Calculated properties

crystal  space group  system  method  result  experiment
AgGa  Pm-3m  -  r²SCAN  ρ 8.472 g/cm³; mean nearest-neighbour (NN) spacing 2.828 Å; a-axis lattice constant 3.265 Å; average nearest-neighbor distance at the 8-coordinate Ga site 2.828 Å  a = 3.171 Å (diffraction)
tetragonal Pb2Cs2Cl3Br3  P4mm  -  PBEsol  ρ 4.446 g/cm³; mean nearest-neighbour (NN) spacing 3.033 Å; a-axis lattice constant 5.744 Å; c lattice constant 11.62 Å; average nearest-neighbor distance at the 6-coordinate Pb site 2.893 Å  -
MoTiS2Se2  P3m1  -  PBE+D3(BJ)  ρ 5.329 g/cm³; mean nearest-neighbour (NN) spacing 2.451 Å; a-axis lattice constant 3.286 Å; c lattice constant 12.19 Å; average nearest-neighbor distance at the 6-coordinate Ti site 2.472 Å  -
cubic CuPtInPb intermetallic  F-43m  -  PBEsol  ρ 12.92 g/cm³; mean nearest-neighbour (NN) spacing 2.894 Å; a-axis lattice constant 6.683 Å; average nearest-neighbor distance at the 8-coordinate Cu site 2.894 Å  -
CsCl-type CoSi  Pm-3m  -  PBEsol  ρ 6.924 g/cm³; mean nearest-neighbour (NN) spacing 2.384 Å; a-axis lattice constant 2.753 Å; average nearest-neighbor distance at the 8-coordinate Si site 2.384 Å  CoSi (P213): density = 6.56 g/cm³ (300 K)
AuTlCl4  C2/m  -  PBE+D3(BJ)  ρ 5.646 g/cm³; mean nearest-neighbour (NN) spacing 2.646 Å; a-axis lattice constant 11.66 Å; lattice constant b 3.917 Å; c lattice constant 7.069 Å; ∠(a, c) of the conventional cell 98.31 deg  -
trigonal ZnSiP2  P3m1  -  PBE  ρ 3.298 g/cm³; mean nearest-neighbour (NN) spacing 2.267 Å; a-axis lattice constant 3.791 Å; c lattice constant 6.288 Å; average nearest-neighbor distance at the 4-coordinate P site 2.336 Å  ZnSiP2 (chalcopyrite, I-42d): density = 3.393 g/cm³ (single crystal, 298 K, X-ray density)
trigonal InGe2BiSe5  P3m1  -  rev-vdW-DF2  ρ 6.251 g/cm³; mean nearest-neighbour (NN) spacing 2.738 Å; a-axis lattice constant 4.000 Å; c lattice constant 16.56 Å; average nearest-neighbor distance at the 6-coordinate In site 2.818 Å  -
trigonal AuBSe2  P3m1  -  r²SCAN  ρ 7.492 g/cm³; mean nearest-neighbour (NN) spacing 2.269 Å; a-axis lattice constant 3.086 Å; c lattice constant 9.830 Å; average distance from the Se site to its first coordination shell 2.018 Å  -
monoclinic SnGeS2  Pm  -  PBEsol  ρ 4.995 g/cm³; mean nearest-neighbour (NN) spacing 2.494 Å; a-axis lattice constant 4.099 Å; lattice constant b 3.842 Å; c lattice constant 5.678 Å; ∠(a, c) of the conventional cell 108.2 deg  -
rocksalt GeSe  -  -  rev-vdW-DF2  ρ 5.615 g/cm³; mean nearest-neighbour (NN) spacing 2.820 Å; a-axis lattice constant 5.639 Å; shortest interatomic distance involving Ge 2.820 Å  a = 5.73 Å (high-temperature cubic B1); GeSe (orthorhombic, Pnma): density = 5.6 g/cm³ (298 K)
rhombohedral Rh3Cu3Sn2 intermetallic  R-3m  -  PBE  ρ 9.998 g/cm³; mean nearest-neighbour (NN) spacing 2.637 Å; a-axis lattice constant 4.439 Å; c lattice constant 21.51 Å; average nearest-neighbor distance at the 14-coordinate Sn site 2.890 Å  -
cubic magnesium rhenium nitride (Mg4ReN4)  P-43m  -1.5% equibiaxial strain in (001)  PBEsol  ρ 5.143 g/cm³; mean nearest-neighbour (NN) spacing 2.053 Å; distance from magnesium to the closest atom in its first coordination shell 2.091 Å; distance from Mg to its farthest first-shell neighbor 2.433 Å; strain along the (001) plane normal 1.002 %  -
tetragonal cadmium mercury chloride (CdHg3Cl8)  P-42m  -  PBE+D3(BJ)  ρ 4.954 g/cm³; mean nearest-neighbour (NN) spacing 2.525 Å; a-axis lattice constant 5.978 Å; c lattice constant 9.359 Å; average nearest-neighbor distance at the 2-coordinate Cl site 2.531 Å  -
Zr3Ta3C4Ge2  P3m1  -  rev-vdW-DF2  ρ 7.976 g/cm³; mean nearest-neighbour (NN) spacing 2.174 Å; a-axis lattice constant 3.400 Å; c lattice constant 21.00 Å; average distance from the Zr site to its first coordination shell 2.148 Å  -
tetragonal In2SbAs  P-4m2  -  PBEsol  ρ 5.642 g/cm³; mean nearest-neighbour (NN) spacing 2.702 Å; a-axis lattice constant 4.461 Å; c lattice constant 6.304 Å; average nearest-neighbor distance at the 4-coordinate Sb site 2.793 Å  -